Computed values

compound; space group; case; functional; remark; result; experiment
rhombohedral CuBS2; R3m; -; PBE; doubtful: the gap is so narrow that the bands may be inverted; m_h* (harmonic average over directions) 0.547 m₀; -
orthorhombic WSnS4; Imma; biaxially strained by -2% in the (001) plane; PBEsol; -; average volume per atom 21.7 Å^3/atom; -
CdZnNCl; P3m1; -; PBE0; -; calculated band gap 0.83 eV; -
TiVO4; I-4m2; -; PW91; -; total magnetic moment per atom 0.17 μB/atom; -
monoclinic Hf3NbO8; P2/m; -; LAK; doubtful: it includes the strain energy of another functional's geometry; formation enthalpy -3.63 eV per atom; -
hexagonal Co4SiGe; P-6m2; -; MACE-MPA-0 (machine-learned potential); -; average volume per atom 11.3 Å^3/atom; -
orthorhombic Ba4BiSb; Cmmm; -; PBEsol; -; average volume per atom 44.3 Å^3/atom; -
orthorhombic In2GaP3; Imm2; [010]–[001] shear strain: +6.75%; LDA; without LO-TO splitting; highest-frequency Γ mode without LO–TO splitting 375 cm^-1; -
LiCd; P-6m2; -; PBE+D3(BJ); -; average volume per atom 18.5 Å^3/atom; -
monoclinic InTe; C2/m; -; PBE0@PBE; doubtful: the step to a band edge, which was taken from another method's bands, may not hold here; calculated band gap 0.99 eV; InTe (I4/mcm): band gap = 0.22 eV (polycrystal, optical absorption)
rhombohedral Al4PbSi; R3m; -; MACE-MPA-0 (machine-learned potential); doubtful: it relaxed to a cell whose proportions differ from the given one's by over 8%; formation enthalpy 0.25 eV per atom; -
tetragonal In2PAs; I-42d; -; PET-MAD-S 1.6 (machine-learned potential); -; bulk modulus B 60 GPa; -